DFT results

We ran GGA-PBE on RhRu (R-3m) (remark: doubtful: it includes the strain energy of another functional's geometry) and found that its ΔEf is 0.07 eV/atom.
As measured, undoped LiMgP (cubic MgAgAs type (C1b, half-Heusler), F-43m) has a band gap of 2.3 eV (powder, 300 K, UV-Vis diffuse reflectance). We ran GGA-PBEsol on As substituting for P in alpha-LiMgP (1 out of 16) and found that its calculated largest energy gap near the Fermi level is 1.352 eV and its calculated energy gap between occupied and unoccupied states is 1.352 eV.
When a nanosheet of iron monoselenide (P4/nmm) (3L) is calculated with GGA-PBEsol (remark: doubtful), the D(E) averaged from about 0.2 eV below to about 0.2 eV above EF is 0.742 states/eV per atom.
We ran LDA on Sb4Se3Te3 (Pmn21) (remark: doubtful: the gap is so narrow that the bands may be inverted) and found that its orientationally averaged effective hole mass (harmonic average) is 0.712 m₀.
We ran HSE on Cl substituting for S (site 3 of 5) in Cd4HgS5 (Cm) (1 out of 15) and found that its calculated largest energy gap near the Fermi level is 1.172 eV and its calculated energy gap between occupied and unoccupied states is 0.000 eV.
In experiments on CoSi2 (Fm-3m), the work function is 4.55 eV (polycrystal). When the CaF2-type cobalt disilicide(111) surface (15.3 Å thick film) is calculated with GGA-PBE, the E_vac − EF is 4.99 eV.
We ran r²SCAN on hafnium zirconate (I41/a) (remark: doubtful) and found that its orientationally averaged effective hole mass (harmonic average) is 1.655 m₀.
We ran GGA-PBE on the As3Ga2In3Sb2(11-20) surface (R3m) (4.4 Å thick film) and found that its mean nearest-neighbor separation is 2.582 Å, its film thickness t from the outermost nuclear positions is 3.274 Å and its min. internuclear distance is 2.442 Å.
When rock-salt SrSe (Fm-3m) is calculated with GGA-PBEsol, the Poisson's ratio νH in the Hill approximation is 0.235, the longitudinal acoustic velocity (polycrystalline average) is 4.268 km s⁻¹, the transverse sound velocity vt of the polycrystalline aggregate is 2.511 km s⁻¹ and the θD from elastic constants is 267.1 K.
When the As2Ga3N(100) surface (Imm2) (3.7 Å thick film) is calculated with r2SCAN+D4 (remark: doubtful: it includes the strain energy of another functional's geometry), the surface energy per unit area is 0.63 J/m^2.
Measurements on SiC (hexagonal (listed as wurtzite), P63mc) find a work function of 4.4 eV. We ran LDA on the carborundum(11-20) surface (R-3m) (9.2 Å thick film) and found that its E_vac − EF is 5.08 eV.
When Co2FeNi (P4/mmm) is calculated with SevenNet-l3i5 (machine-learned potential), the K0 is 462 GPa.